DFT results

Task: estimate the hybrid DFT (HSE06) result for LaPr2NdN4 in P2/m (remark: 4f levels left out).
Answer: calculated minimum direct band gap 0.62 eV

Q: What does hybrid DFT (HSE06) give for Tl2PtBr2Cl2 in Pmm2?
A: The calculated minimum direct band gap is 2.88 eV, the calculated Eg (with SOC) is 2.12 eV and the calculated minimum vertical band gap in the presence of SOC is 2.70 eV.

Q: What does hybrid DFT (HSE06) give for BaSmCuTeSe2 in Cmcm (remark: 4f levels left out)?
A: The calculated minimum direct band gap is 1.63 eV, the calculated Eg (with SOC) is 1.32 eV and the calculated minimum vertical band gap in the presence of SOC is 1.52 eV.

Task: estimate the hybrid DFT (HSE06) result for CrF3 in Pnma.
Answer: calculated minimum direct band gap 5.21 eV

Q: What does hybrid DFT (HSE06) give for YFe2O4 in C2/m?
A: The calculated minimum direct band gap is 0.90 eV.

Q: What does r²SCAN+rVV10 give for C11H9CeN2O7 in P-1?
A: The calculated minimum direct band gap is 0.90 eV.

Q: What does GW (G₀W₀@r²SCAN) give for CaAgPO4 in Cmcm?
A: The calculated minimum direct band gap is 5.61 eV, the quasi-particle pole strength at the valence band top is 0.79, the Z(CBM) is 0.85, the calculated Eg (with SOC) is 4.52 eV and the calculated minimum vertical band gap in the presence of SOC is 5.47 eV.

Q: What does hybrid DFT (HSE06) give for BaFe2Se3 in Pm?
A: The calculated minimum direct band gap is 1.98 eV.
In experiments on BaFe2Se3 (Pnma), the band gap is 0.25 eV (single crystal, 300 K, optical conductivity onset from reflectivity).

Q: What does hybrid DFT (HSE06) give for YTa3O9 in P1?
A: The calculated minimum direct band gap is 4.54 eV, the calculated Eg (with SOC) is 4.47 eV and the calculated minimum vertical band gap in the presence of SOC is 4.47 eV.

Q: What does hybrid DFT (HSE06) give for Bi2MgS4 in Fd-3m?
A: The calculated minimum direct band gap is 2.87 eV, the calculated Eg (with SOC) is 1.78 eV and the calculated minimum vertical band gap in the presence of SOC is 2.30 eV.

Task: estimate the hybrid DFT (HSE06) result for Rb2NpCl4F2 in C2/m.
Answer: calculated minimum direct band gap 3.83 eV

Task: estimate the GW (G₀W₀@r²SCAN) result for BeAl2SiN4 in I-42m.
Answer: calculated minimum direct band gap 5.51 eV, quasi-particle pole strength at the valence band top 0.80 and Z(CBM) 0.85

Q: What does hybrid DFT (HSE06) give for SrCaNiF6 in P-31c?
A: The calculated minimum direct band gap is 6.62 eV.

Q: What does hybrid DFT (HSE06) give for PoS2 in C2/m?
A: The calculated minimum direct band gap is 2.15 eV, the calculated Eg (with SOC) is 1.24 eV and the calculated minimum vertical band gap in the presence of SOC is 1.24 eV.

Task: estimate the hybrid DFT (HSE06) result for HgGa2Po4 in I-4.
Answer: calculated minimum direct band gap 0.36 eV and calculated Eg (with SOC) 0.00 eV

Q: What does hybrid DFT (HSE06) give for C16H12N4O2S in P-1?
A: The calculated minimum direct band gap is 1.25 eV and the calculated Eg (with SOC) is 1.25 eV.

Q: What does DFT (r2SCAN) give for orthorhombic Li4SnS4?
A: The calculated minimum direct band gap is 2.87 eV and the calculated Eg (with SOC) is 2.86 eV.
Measurements on it find a band gap of 3.54 eV (orthorhombic).

Task: estimate the hybrid DFT (HSE06) result for C12H16F4O4 in P-1.
Answer: calculated minimum direct band gap 6.85 eV and calculated Eg (with SOC) 6.79 eV

Q: What does r²SCAN+rVV10 give for CH6O8P2Pu in P2_1/c?
A: The calculated minimum direct band gap is 1.57 eV and the calculated Eg (with SOC) is 1.56 eV.

Task: estimate the hybrid DFT (HSE06) result for CaCo3(P2O7)2 in P21/c.
Answer: calculated minimum direct band gap 4.72 eV

Task: estimate the r²SCAN+U result for La2CuO4 in Cmce.
Answer: calculated minimum direct band gap 1.82 eV

Q: What does hybrid DFT (HSE06) give for K2MnGeSe4 in I-42m?
A: The calculated minimum direct band gap is 2.71 eV.

Task: estimate the hybrid DFT (HSE06) result for NaAlAsH in P6_3mc.
Answer: calculated minimum direct band gap 3.39 eV and calculated Eg (with SOC) 2.70 eV

Q: What does hybrid DFT (HSE06) give for SrV2O6 in P-31m?
A: The calculated minimum direct band gap is 3.06 eV and the calculated Eg (with SOC) is 2.98 eV.